First-principles data

At the HSE06 hybrid DFT level, CdZnSeTe in P3m1, No. 156 ((0001) plane strained biaxially by -3%) (remark: without LO-TO splitting) shows a highest phonon wavenumber at q = 0 (without LO–TO splitting) of 227 cm^-1.

According to evGW0@r2SCAN, Ca4LaB3O10 in Cm, No. 8 (at 5 GPa) has a calculated minimum vertical band gap of 7.166 eV.

According to DFT (PBEsol), SrSiO3 in P212121, No. 19 (remark: without LO-TO splitting) has a highest phonon wavenumber at q = 0 (without LO–TO splitting) of 1023 cm^-1.

According to DFT (PBEsol), TaVGa in Imma, No. 74 ((100) plane strained biaxially by -0.5%) has a lowest zone-centre optic mode frequency (negative when imaginary) of 112.5 cm^-1.

According to DD-PBE0, Ba2ZrGeO6 in Fm-3m, No. 225 (using the Ba2ZrSnO6 cell parameters) has a calculated band gap of 5.02 eV.

At the TPSS level, ScY2P in R-3m, No. 166 shows a density of electronic states g(E) within roughly 0.2 eV on either side of the Fermi level of 1.492 states/eV per atom and an average Fermi velocity of 1.810 10⁵ m/s.

According to r2SCAN+D3(BJ)-ATM+SOC, SrGaScS4 in P4/nbm has a formation energy per atom of -1.73 eV atom⁻¹.

At the r2SCAN meta-GGA level, Zr2Si in P-62m, No. 189 shows an atomic volume of 19.8 Å³/atom. As measured, Zr2Si (I4/mcm) has a volume of 19.29 Å³/atom (diffraction).

According to SOGGA, AgAu5Zn2 in I4/mmm has a density of electronic states g(E) within roughly 0.2 eV on either side of the Fermi level of 0.328 states/eV per atom.

At the Stillinger-Weber (force field) level, HgZn5S6 in C222, No. 21 (remark: without LO-TO splitting) shows a highest phonon wavenumber at q = 0 (without LO–TO splitting) of 468 cm^-1.

At the DFT (PBEsol) level, NbRuCu4 in F-43m (remark: without LO-TO splitting) shows a highest phonon wavenumber at q = 0 (without LO–TO splitting) of 401 cm^-1.

At the HSE06 hybrid DFT level, Ni5In in P-62m, No. 189 shows a density of electronic states g(E) within roughly 0.2 eV on either side of the Fermi level of 0.329 states/eV per atom, a spin polarization near EF of -25.55 % and a maximum local spin moment of 0.888 μ_B.

At the r2SCAN+SOC level, WRu3 in I4/mmm shows an atomic volume of 14.1 Å³/atom.

At the PBEsol+DMFT level, LaTiPt2Zn in I-4m2 (+0.75% biaxial strain in the (100) plane) shows a largest long-lived d-shell local moment in the paramagnetic state of 0.324 μ_B, a maximum short-time (τ = 0) d-shell moment of 1.645 μ_B and a ratio of the quasiparticle effective mass to the band mass of 1.155.

According to DFT (PBEsol), HfCuNi in I4mm has an atomic volume of 14.2 Å³/atom.

At the SevenNet-l3i5 (machine-learned potential) level, tetragonal YOF shows a formation energy per atom of -3.86 eV atom⁻¹. Experiment gives YOF (R-3m) a formation enthalpy of -1235 kJ/mol (powder, 298 K, oxide melt drop solution calorimetry).